Calculated properties

Mg2Cd5Se2Te5 (space group R3m) / PET-OMat-S (machine-learned potential) / atomic volume 34 Å3/atom
Ru3Zn2Sn (space group P-3m1) / PET-OMat-S (machine-learned potential) / atomic volume 15 Å3/atom
InNiSb (space group F-43m) / MS2 / atomic volume 19 Å3/atom
Lu3PBi2 (space group P-3m1), biaxially strained by -2.25% in the (0001) plane / PBEsol / atomic volume 25 Å3/atom
LuPtC2 (space group P4/nmm) / HSE06 / atomic volume 13 Å3/atom
La2Rh3Hg (space group R-3m) / PET-MAD-S 1.6 (machine-learned potential) / atomic volume 20 Å3/atom
SnAu2SbBi2 (space group Cm), external pressure of 4 GPa / HSE06 (remark: doubtful: it relaxed to a cell whose proportions differ from the given one's by over 8%) / atomic volume 26 Å3/atom
Co5Al6 (space group Immm) / HSE06 / atomic volume 12 Å3/atom
Rh4CuAl5 (space group P4/mmm), biaxially strained by -1.2% in the (001) plane / PET-OMat-S (machine-learned potential) / atomic volume 13 Å3/atom
C4H7I2NTe2 (space group Cc) / PBEsol / atomic volume 17 Å3/atom
BiSeBr (space group P63mc) / PBEsol+D3 / atomic volume 30 Å3/atom
Ti2CoSi2 (space group P4/mbm) / SevenNet-0 (machine-learned potential) / atomic volume 14 Å3/atom
CoPt (space group P-3m1), biaxially strained by -0.5% in the (0001) plane / LAK / atomic volume 14 Å3/atom; vs measured: unstrained CoPt (P4/mmm): volume 13.34 Å³/atom (diffraction)
LaAlSe2 (space group Cm), external pressure of 6 GPa / LDA / atomic volume 22 Å3/atom
ScRhGa (space group Pnma) / r2SCAN / atomic volume 17 Å3/atom
V3B4 (space group Immm) / PBEsol / atomic volume 8 Å3/atom; vs measured: volume 8.62 Å³/atom (295 K, diffraction)
BaAu2Si (space group R3m) / r2SCAN+rVV10 / atomic volume 25 Å3/atom
GaB2P3 (space group Imm2) / HSE06 / atomic volume 14 Å3/atom
MgGeTl2In2O8 (space group Cm) / SevenNet-0 (machine-learned potential) / atomic volume 15 Å3/atom
PbVO3 (space group P21/m) / PBEsol / atomic volume 15 Å3/atom; vs measured: PbVO3 (P4mm): volume 13.45 Å³/atom (90 K, diffraction)
orthorhombic SiP / SevenNet-0+D3(BJ) (machine-learned potential) / atomic volume 19 Å3/atom; vs measured: volume 20.64 Å³/atom (293 K, diffraction)
Sr3Al3Si2SbO14 (space group P321), biaxially strained by -0.75% in the (0001) plane / PBEsol / atomic volume 13 Å3/atom
La4ZnAg5 (space group Amm2) / PET-MAD-S 1.6 (machine-learned potential) / atomic volume 26 Å3/atom
LaCoAl6 (space group P4/mmm) / HSE06 / atomic volume 18 Å3/atom
RuCoNi2Si8 (space group R-3m), -3% uniaxial strain along [1-100] / PBEsol / atomic volume 13 Å3/atom
Ag2TiN2 (space group P-3m1) / GAM / atomic volume 13 Å3/atom
K3AsS4 (space group I-43m) / PET-MAD-S 1.6 (machine-learned potential) / atomic volume 28 Å3/atom
Ta6V2Au (space group Immm) / HSE12s / atomic volume 17 Å3/atom
CsHg (space group Pm-3m) / vdW-DF3-opt2 / atomic volume 44 Å3/atom
C6H9N3S2 (space group P21) / rVV10 (remark: doubtful) / atomic volume 12 Å3/atom
C6H4N2O4 (space group P21/c) / r2SCAN+D3(BJ) / atomic volume 10 Å3/atom; vs measured: volume 10.37 Å³/atom (90 K, diffraction)
C10H5Cl2NO2 (space group P-1) / r2SCAN+D3(BJ) / atomic volume 11 Å3/atom; vs measured: volume 11.82 Å³/atom (173 K, diffraction)